{"compound": "tetragonal Cr6FeMn5N12", "space_group": "No. 99", "method": "HSE06", "calculated band gap [eV]": 0.00}
{"compound": "hexagonal Hf5Hg4N4", "space_group": "No. 194", "method": "r2SCAN", "calculated band gap [eV]": 0.00}
{"compound": "rhombohedral La4C9", "space_group": "No. 161", "method": "HSE06", "calculated band gap [eV]": 1.05}
{"compound": "monoclinic VHg10Tl3K6S20", "space_group": "No. 5", "method": "HSE06", "calculated band gap [eV]": 1.51}
{"compound": "chalcopyrite cadmium germanium arsenide", "system": "start: HSE06", "method": "GW (G₀W₀@HSE06)", "calculated band gap [eV]": 0.52, "experiment": "band gap = 0.53 eV"}
{"compound": "triclinic Hf4As8O27", "space_group": "No. 1", "method": "HSE06", "calculated band gap [eV]": 4.90}
{"compound": "Sn3XeO40H88Cl24", "space_group": "P-1", "method": "HSE06", "calculated band gap [eV]": 1.49}
{"compound": "orthorhombic copper germanate", "method": "HSE06", "calculated band gap [eV]": 3.87, "experiment": "optical gap = 3.5 eV (roughly, at an unstated temperature, from the absorption edge)"}
{"compound": "hexagonal CoFe3Sc2", "space_group": "No. 194", "method": "r2SCAN", "calculated band gap [eV]": 0.00}
{"compound": "Rb2Na", "space_group": "P63/mmc", "method": "HSE06", "calculated band gap [eV]": 0.00}
{"compound": "La3GeTe2", "space_group": "Fddd", "method": "HSE06", "calculated band gap [eV]": 0.00}
{"compound": "CeNi5", "space_group": "P6/mmm", "method": "r2SCAN", "calculated band gap [eV]": 0.00, "experiment": "band gap = 0 eV (a metal, no gap)"}